Computed values

optB88-vdW run on BiSbSTe2, neutral Sb-on-Te antisite defect (Sb_Te) (next to 1 Bi and 2 Sb) in a sheet, 20-atom simulation cell finished: calculated widest band gap in the vicinity of the Fermi level = 0.747 eV, calculated energy gap between occupied and unoccupied states = 0.000 eV
PBE run on PbSb2O6-type CaSb2O6 (P-31m), Ge substituting for Sb, 1 in 16 finished: calculated widest band gap in the vicinity of the Fermi level = 2.610 eV, calculated energy gap between occupied and unoccupied states = 0.000 eV [observed: undoped CaSb2O6 (layered structure, P-31m): band gap 3.6 eV]
PBE+D3(BJ) run on 3R-gallium selenide, neutral Se vacancy (V_Se) (site 1 of 2), 28-atom simulation cell finished: calculated widest band gap in the vicinity of the Fermi level = 0.510 eV, calculated energy gap between occupied and unoccupied states = 0.510 eV [observed: undoped GaSe (R3m): band gap 2.1 eV (Photoluminescence)]
PBEsol run on Cd4Zn2S3Se3 (P3m1) finished: calculated widest band gap in the vicinity of the Fermi level = 0.677 eV, calculated energy gap between occupied and unoccupied states = 0.677 eV